Calculated properties

Q: What does r2SCAN, for one domain at 0 K give for BaPbTi2O6 (I4mm)?
A: The size of the longitudinal piezoelectric coefficient d along c is 108.8 pC/N.

Task: estimate the DFT-LDA result for orthorhombic VCoAs (No. 62).
Answer: density 8.53 g/cm³ and states at Fermi level 1.13 per eV per atom

Q: What does r2SCAN+rVV10 give for trigonal Ba(PF6)2 (No. 164)?
A: The calculated band gap is 8.54 eV.

Q: What does r2SCAN meta-GGA give for monoclinic AgP2 (No. 14)?
A: The density is 4.96 g/cm³, the energy above competing phases is 0 meV/atom and the cohesive energy is 3.26 eV/atom.
In experiments on it, the density is 5.01 g/cm³.

Q: What does HSE06 hybrid DFT give for trigonal Rb2ZrF6 (No. 164)?
A: The volume is 18.1 Å³/atom.
In experiments on it, the volume is 17.60 Å³/atom (diffraction).

Q: What does r2SCAN meta-GGA give for cubic MgNbAu2 (No. 225)?
A: The density is 12.00 g/cm³, the energy above competing phases is 192 meV/atom, the cohesive energy is 3.96 eV/atom and the states at Fermi level is 0.64 per eV per atom.

Task: estimate the r2SCAN+U+rVV10 result for triclinic Ca2FeSeCl4 (No. 2).
Answer: calculated band gap 1.93 eV

Task: estimate the r2SCAN meta-GGA result for K2MnS2 (Ibam).
Answer: formation energy -1.35 eV/atom

Q: What does r2SCAN+rVV10 give for NaNi2F8 (P-1)?
A: The density is 3.83 g/cm³, the energy above competing phases is 34 meV/atom and the cohesive energy is 3.68 eV/atom.

Task: estimate the HSE06 hybrid DFT result for cubic Li14MgO8 (No. 216).
Answer: calculated band gap 6.60 eV

Task: estimate the r2SCAN meta-GGA result for Si3O6N2 (Fmm2).
Answer: formation energy -2.46 eV/atom

Q: What does r2SCAN+rVV10 give for C15 GdMg2?
A: The bulk modulus is 42 GPa.

Q: What does r2SCAN meta-GGA give for monoclinic Y2Co3Ni (No. 15)?
A: The volume is 15.4 Å³/atom.

Q: What does r2SCAN+rVV10 give for trigonal Cs2AgVCl6 (No. 164)?
A: The volume is 27.8 Å³/atom.

Q: What does DFT (PBE) give for Ba2SrV2O8 (R-3m)?
A: The volume is 15.8 Å³/atom.

Q: What does r2SCAN meta-GGA give for orthorhombic YThB4 (No. 71)?
A: The density is 7.76 g/cm³, the energy above competing phases is 82 meV/atom, the cohesive energy is 6.32 eV/atom and the states at Fermi level is 0.38 per eV per atom.

Q: What does r2SCAN+rVV10 give for tetragonal ThSb2 (No. 129)?
A: The calculated band gap is 0.00 eV.

Task: estimate the r2SCAN meta-GGA result for orthorhombic LaCrS3 (No. 62).
Answer: volume 19.8 Å³/atom

Q: What does a Pourbaix diagram (r2SCAN+U, with tabulated energies of ions and oxides) give for BiMnO(AsO4) (P-1)?
A: The largest share of its atoms other than O and H that dissolve or leave as gas at pH 0 from 1.23 to 1.8 V is 67 %, the volume of the solids with oxygen that it turns into where it is least stable at pH 0 from 1.23 to 1.8 V, over its own is 0.4 and the largest driving force to decompose in water at pH 0 from 1.23 to 1.8 V is 0.33 eV per atom.

Task: estimate the r2SCAN meta-GGA result for Ba2CuTeO6 (C2/m).
Answer: density 6.57 g/cm³, energy above competing phases -20 meV/atom and cohesive energy 4.73 eV/atom

Q: What does DFT (PBE) give for orthorhombic TiB (No. 62)?
A: The formation energy is -0.84 eV/atom.
Measurements on TiB (Pnma) find a formation enthalpy of -160 kJ/mol (298 K).

Q: What does r2SCAN meta-GGA give for rhombohedral Ni2Mn3O8 (No. 160)?
A: The largest atomic moment is 2.49 μB, the magnetisation is 0.00 T and the lead of parallel spins over the best other order is -72 meV per magnetic atom.

Q: What does r2SCAN meta-GGA give for hexagonal LuZr2B2 (No. 194)?
A: The volume is 16.5 Å³/atom.

Task: estimate the r2SCAN meta-GGA result for hexagonal IrCu3H6 (No. 182).
Answer: volume 9.7 Å³/atom